Computed values

Task: estimate the HSE06 hybrid DFT result for MgAuZn₂ (space group P4/mmm).
Answer: volume 16.4 A^3/atom

Q: What does HSE06 hybrid DFT give for CsH2N (space group Cm) (+2% biaxial strain in the (100) plane)?
A: The volume is 20.0 A^3/atom.

Q: What does DFT (PBEsol) give for B3PAsSb (space group P3m1) (-0.8% uniaxial strain along [0001])?
A: The volume is 14.2 A^3/atom.

Task: estimate the HSE03 result for HfPtNiCu (space group Pmmm).
Answer: volume 14.5 A^3/atom

Task: estimate the r2SCAN+D3(BJ) result for MgTe (magnesium telluride) (space group R3̄m) (-1% strain applied along the [112̄0] axis).
Answer: volume 32.7 A^3/atom
Experiment gives unstrained MgTe (P63mc) a volume of 33.00 Å³/atom (diffraction).

Task: estimate the PET-MAD-S 1.6 (machine-learned potential) result for Ag₂Ru₅ (space group I4/mmm).
Answer: volume 14.6 A^3/atom

Task: estimate the Tersoff (force field) result for Si₃C (space group R3m) (under 2.5 GPa pressure).
Answer: volume 14.2 A^3/atom

Task: estimate the r2SCAN meta-GGA result for Mo₂PtAg (space group Pmm2).
Answer: volume 15.6 A^3/atom

Q: What does AM05 give for tetragonal zircon BiVO4 (space group I41/amd)?
A: The volume is 14.7 A^3/atom.
Experiment gives BiVO4 (I41/amd) a volume of 14.63 Å³/atom (diffraction).

Task: estimate the PBEsol+D3(BJ) result for Ca₂MgF₆ (space group I4/mmm).
Answer: volume 11.8 A^3/atom

Task: estimate the HSE06 hybrid DFT result for Pb₂ZnSeS₂ (space group C2/c).
Answer: volume 24.6 A^3/atom

Q: What does DFT (PBEsol) give for LiAuGe₂ (space group P6̄m2)?
A: The volume is 31.3 A^3/atom.

Q: What does mBEEF give for CuGaAl (space group P4/nmm)?
A: The volume is 15.7 A^3/atom.

Task: estimate the DFT (PBEsol) result for Mg₂ZnO₃ (space group Cc) ((001) plane strained biaxially by +2.4%).
Answer: volume 12.2 A^3/atom

Task: estimate the DFT (PBEsol) result for Ag2CdGeSe2Te2 (space group C2) (+1% uniaxial strain along [010]).
Answer: volume 28.3 A^3/atom

Q: What does r2SCAN+D3(BJ) give for TiSn₂Se₆ (space group R3̄) (remark: doubtful: it relaxed to a cell whose proportions differ from the given one's by over 8%)?
A: The volume is 25.1 A^3/atom.

Q: What does r2SCAN meta-GGA give for FrTl₂NbSeS₃ (space group Cm)?
A: The volume is 34.0 A^3/atom.

Q: What does HSE06 hybrid DFT give for In₄NAs₂P (space group R3m)?
A: The volume is 24.3 A^3/atom.

Q: What does HSEsol give for Zr2S (space group P63/mmc) (+1.5% uniaxial strain along [0001])?
A: The volume is 19.8 A^3/atom.

Q: What does r2SCAN meta-GGA give for ordered Al₀.₂₅Ga₀.₇₅N (space group Pm3̄m)?
A: The volume is 9.1 A^3/atom.

Task: estimate the BEEF-vdW result for hcp manganese.
Answer: volume 10.8 A^3/atom
Measurements on Mn (I-43m) find a volume of 12.21 Å³/atom (298 K, diffraction).

Task: estimate the r2SCAN meta-GGA result for PdAuZn (space group I4mm).
Answer: volume 15.2 A^3/atom

Q: What does BLYP give for infinite-layer barium cuprate?
A: The volume is 16.4 A^3/atom.

Q: What does r2SCAN meta-GGA give for Rb₂VF₄ (space group I4/mmm)?
A: The volume is 17.1 A^3/atom.

Q: What does PET-OMAD-S (machine-learned potential) give for InAl₅As₄P₂ (space group P3m1)?
A: The volume is 22.9 A^3/atom.

Task: estimate the r2SCAN meta-GGA result for alpha-tin (space group Fd3̄m) ((001) plane strained biaxially by +2.4%).
Answer: volume 36.3 A^3/atom
As measured, unstrained Sn (Fd-3m) has a volume of 34.19 Å³/atom (diffraction).

Task: estimate the DFT (PBEsol) result for B-type scandium oxide (space group C2/m) (-1.5% strain applied along the [001] axis).
Answer: volume 10.8 A^3/atom
When unstrained Sc2O3 (Ia-3) is measured, the volume is 11.92 Å³/atom (diffraction).

Task: estimate the DFT (PBEsol) result for SrMgZn₂Ga₂ (space group P3̄m1).
Answer: volume 20.1 A^3/atom

Q: What does HSE06 hybrid DFT give for ordered W₀.₆₂₅Mo₀.₃₇₅ (space group P4̄m2)?
A: The volume is 15.9 A^3/atom.

Q: What does DFT (PBEsol) give for W2ZnO4 (space group Fd-3m)?
A: The volume is 10.9 A^3/atom.

Q: What does PET-OMAD-S (machine-learned potential) give for BaSrMo2O8 (space group Pm) (+0.8% biaxial strain in the (100) plane)?
A: The volume is 16.3 A^3/atom.

Q: What does r2SCAN meta-GGA give for Mg₄SnS₅ (space group Immm)?
A: The volume is 19.2 A^3/atom.